PET-OMat-S (machine-learned potential) predicts that NaAu2CdGe2 (Imm2) (remark: without LO-TO splitting) has a highest Γ-point phonon frequency of 180 cm⁻¹.
HSE06+D3(BJ) gives a neutral S-on-Bi antisite defect (S_Bi) in rhombohedral sodium bismuth disulfide (R3̄m, rhombohedral) (supercell of 28 atoms) a theoretical highest occupied to lowest unoccupied eigenvalue gap of 1.000 eV, a total magnetic moment per cell of 1 μB and a maximum local spin moment of 0.322 μB.
DFT (PBE) predicts that rhombohedral CoNiSi₄ (R3̄m, rhombohedral) has a N(E) within ~0.4 eV of E_F of 0.206 states/eV per atom.
non-SCC DFTB (tight binding) predicts that beta-trisilicon tetranitride has an average volume per atom of 10.5 Å3/atom. Experimentally, Si3N4 (P63/m) has a volume of 10.39 Å³/atom (200 K, diffraction).
DFT-LDA gives monoclinic GeSiN₂O (P2₁, monoclinic) (remark: doubtful: it includes the strain energy of another functional's geometry) a ΔE_f of -1.43 eV atom⁻¹.
DFT (PBEsol) predicts that rhombohedral Al₂VTiO₆ (R3̄, rhombohedral) has an a of 4.958 Å and a lattice parameter c of 14.13 Å.
r²SCAN+rVV10 predicts that a H-on-O substitution (H_O) (next to 1 Ru and 1 Ti) in tetragonal RuTiBa₂O₆ (P4/mmm, tetragonal) (doped with 16.7% hydrogen) has a N(E) within ~0.4 eV of E_F of 0.184 states/eV per atom, a near-E_F spin polarization of -44.34 %, a total magnetic moment per cell of 1.026 μB and a maximum local spin moment of 0.752 μB.
DFT (PBE) gives a Zn-on-Al substitution (Zn_Al) (5-fold site) in orthorhombic Al₂SiO₅ (Pnnm, orthorhombic) (substituted fraction x = 1/8) an a of 7.946 Å, a b-axis lattice constant of 8.003 Å, a lattice parameter c of 5.655 Å, an avg. dopant–NN distance (5 neighbors) of 1.966 Å and a relative change in mean atomic volume of 1.909 %.